Task: estimate the DFT-HSE06 result for fluorite-type PtAl2 (+1.2% uniaxial strain along [111]).
Answer: volume 17 Å³ per atom
As measured, unstrained PtAl2 (Fm-3m) has a volume of 17.20 Å³/atom (diffraction).